In experiments on H8TiN2F6 (P-3m1), the volume is 8.39 Å³/atom (diffraction). Calculations on H8TiN2F6 (space group P-3m1) with rev-vdW-DF2 yield a cell volume per atom of 8.3 Å³ per atom. Calculations on C16H14IN3S2 (space group P1) with r2SCAN+D3(BJ)-ATM yield a cell volume per atom of 11.3 Å³ per atom. When unstrained Ag2HgSnSe4 (Pmn21) is measured, the volume is 27.13 Å³/atom (diffraction). With DFT-r2SCAN, we obtain for wurtzite-stannite Ag2HgSnSe4 (uniaxially strained by +3% along [010]) a cell volume per atom of 28.4 Å³ per atom. With PET-MAD-S 1.6 (machine-learned potential), we obtain for TiWRu3Al3 (space group Pmm2) (remark: without LO-TO splitting) a highest-frequency Γ mode without LO–TO splitting of 453 cm-1. Calculations on Sc4CP2 (space group I4/mmm) with WC yield a cell volume per atom of 17.4 Å³ per atom. Calculations on Fe5BGe2 (space group I4/mcm) (at the lattice parameters of Fe5BSi2) with DFT-r2SCAN yield a density of states N(E) averaged over approximately E_F ± 0.4 eV of 0.586 states/eV per atom, a spin polarization near the Fermi level of -61.24 %, a G_VRH of 101.9 GPa, a Young's modulus E in the Hill approximation of 269.1 GPa, an elastic stiffness coefficient c11 of 390.4 GPa and an elastic stiffness coefficient c12 of 232.0 GPa. When BaAg2 (Imma) is measured, the volume is 27.99 Å³/atom (293 K, diffraction). With PET-OMAD-S (machine-learned potential), we obtain for BaAg2 (space group P6/mmm) a cell volume per atom of 28.4 Å³ per atom. With PET-OMAD-S (machine-learned potential), we obtain for Hf3TaBi2As2 (space group P3m1) a bulk elastic modulus of 114 GPa. In experiments on C2H6O6 (P21/c) at ambient pressure, the volume is 8.77 Å³/atom (diffraction). Calculations on C2H6O6 (space group P2_1/c) (6 GPa) with r2SCAN+D3(BJ) yield a cell volume per atom of 6.8 Å³ per atom. Calculations on W2AuAl (space group I4/mmm) with DFT-PBEsol yield a wavenumber of the lowest-lying optical phonon at the Brillouin zone centre (negative if imaginary) of 75.40 cm-1. With optB88-vdW, we obtain for AuAl (space group P2_1/m) (uniaxially strained by +0.5% along [001]) a density of states N(E) averaged over approximately E_F ± 0.2 eV of 0.233 states/eV per atom. With DFT-HSE06, we obtain for Nb4Pt5Pd (space group P4/mmm) a density of states N(E) averaged over approximately E_F ± 0.2 eV of 0.469 states/eV per atom. Calculations on Cd2TeCl2 (space group P-3m1) with DFT (LDA) yield a bulk elastic modulus of 42 GPa. Calculations on ordered Hf0.5Zr0.25Ti0.25N (space group C2/m) (uniaxially strained by -2% along [100]) with WC yield a density of states N(E) averaged over approximately E_F ± 0.2 eV of 0.366 states/eV per atom. Calculations on RuNi3Cu4 (space group P-4m2) with DFT-r2SCAN yield a net spin moment of 0.48 μ_B/atom. Calculations on Zr2GaB (space group R-3m) ((11-20)-plane biaxial strain: +0.5%) with DFT-PBEsol yield a density of states N(E) averaged over approximately E_F ± 0.2 eV of 0.477 states/eV per atom, a Fermi velocity averaged over the Fermi surface of 4.484 10⁵ m/s, an E_strained − E_unstrained of 0.568 meV atom⁻¹ and a half-trace of the in-plane stress tensor (compression negative) of 1.087 GPa. With rVV10, we obtain for hexagonal ditungsten trinitride (1.5 GPa) a cell volume per atom of 11.4 Å³ per atom. With DFT (LDA), we obtain for Hf2CS MAX phase (space group P63/mmc) a cell volume per atom of 14.2 Å³ per atom. With DFT-PBEsol, we obtain for Hf4B2GeZn (space group P-6m2) a cell volume per atom of 16.7 Å³ per atom. Calculations on Ge3Si4C3 (space group Cm) ((100)-plane biaxial strain: +1.5%) with LAK yield a density of states N(E) averaged over approximately E_F ± 0.2 eV of 0.069 states/eV per atom. With DFT-PBEsol, we obtain for Sc2Ni3MnGe4 (space group P-4m2) a formation energy of -0.58 eV atom⁻¹. Calculations on Ca3Ag2Al (space group P4/mmm) with HISS yield a bulk elastic modulus of 35 GPa. With PET-OMat-S (machine-learned potential), we obtain for TaNb2MoCo8 (space group P3m1) (at 5 GPa) a cell volume per atom of 12.2 Å³ per atom. With SCAN, we obtain for TaNb2Ru8Co (space group Cm) (remark: doubtful: it includes the strain energy of another functional's geometry) a formation energy of -0.11 eV atom⁻¹. Calculations on Fe3Co4 (space group R3) with MACE-MPA-0 (machine-learned potential) yield a cell volume per atom of 11.5 Å³ per atom. Calculations on SnPtSe4 (space group C2/m) with M05-2X yield a calculated minimum direct energy gap of 3.649 eV. With DFT-r2SCAN, we obtain for ordered CuGa0.5Al0.5Se2 (space group Aem2) ((001)-plane biaxial strain: +2.4%) a cell volume per atom of 22.2 Å³ per atom. With DFT (LDA), we obtain for ordered Ga0.75Al0.25Te0.25Se0.75 (space group P3m1) a calculated E_g of 0.49 eV. Experiment gives NbC (Fm-3m) a volume of 11.16 Å³/atom (diffraction). With BEEF-vdW, we obtain for NbC (columbium carbide) (space group P-6m2) a cell volume per atom of 11.6 Å³ per atom. With DFT-HSE06, we obtain for Na2MgSiS4 (space group I-42m) a formation energy of -1.18 eV atom⁻¹. Calculations on ordered Hg0.5Cd0.5S0.75Te0.25 (space group Cm) (at the lattice parameters of Hg2Zn2S3Te) with DFT-r2SCAN (remark: doubtful: the cells may differ in a second way, such as a distortion that only some of them made, so their differences needn't come from the stated change) yield an E_onset (α = 10 μm⁻¹) of 2.351 eV, a reflectivity at 589 nm of 24.85 %, a 589 nm refractive index of 2.928, an imaginary part of the refractive index at 589 nm of 0.394, a 193 nm refractive index of 2.114 and an imaginary part of the refractive index at 193 nm of 1.844. Calculations on LaSiBi2 (space group P4/mmm) with DFT-PBEsol yield a bulk elastic modulus of 64 GPa.